First-principles data

We ran DFT-LDA on tetragonal barium orthotitanate [I4/mmm, tetragonal] and found that its density is 6.303 g/cm³, its mean distance to the nearest neighbour is 2.171 Å, its lattice constant a is 3.945 Å, its lattice constant c is 13.09 Å and its mean distance from the Ba site to its 9 nearest neighbours is 2.755 Å. Measurements on Ba2TiO4 (P21/c) find a density of 5.3 g/cm³ (pycnometric). We ran GFN1-xTB (tight binding) on tetragonal CSi7 [P-4m2, tetragonal] and found that its elastic constant C44 is 66.92 GPa, its Poisson's ratio (Hill average) is 0.287, its Vickers hardness (empirical estimate) is 7.971 GPa, its longitudinal speed of sound in a polycrystal is 8.767 km/s, its transverse speed of sound in a polycrystal is 4.791 km/s and its elastic Debye temperature is 597.9 K. When simple cubic antimony is calculated with WC, the mean Fermi velocity is 15.86 10⁵ m/s. When orthorhombic ZrGe3O8 [Pmmm, orthorhombic] is calculated with GGA-PBEsol (remark: doubtful: it includes the strain energy of another functional's geometry), the formation energy is -2.1 eV/atom. When cubic ScGa [Pm-3m, cubic] is calculated with CHGNet 0.3.0 (machine-learned potential), the volume is 19 Å³/atom. In experiments on ScGa (Cmcm), the volume is 19.98 Å³/atom (diffraction). When monoclinic Pt3PdGe2Si2 [Pm, monoclinic] is calculated with PET-MAD-S 1.6 (machine-learned potential), the shear modulus (Hill average) is 56.85 GPa, the Young's modulus (Hill average) is 151.2 GPa, the Poisson's ratio (Hill average) is 0.329, the longitudinal speed of sound in a polycrystal is 4.353 km/s, the transverse speed of sound in a polycrystal is 2.196 km/s and the elastic Debye temperature is 292.6 K. We ran GGA-PBEsol on tetragonal lithium manganese phosphate [I-4, tetragonal] and found that its largest spin moment on one atom is 4.426 μB. Experiment gives LiMnPO4 (olivine, Pnma) an ordered moment of 4.29 μB (for Mn). When TaMo [Cmmm] is calculated with r2SCAN meta-GGA, the volume is 17 Å³/atom.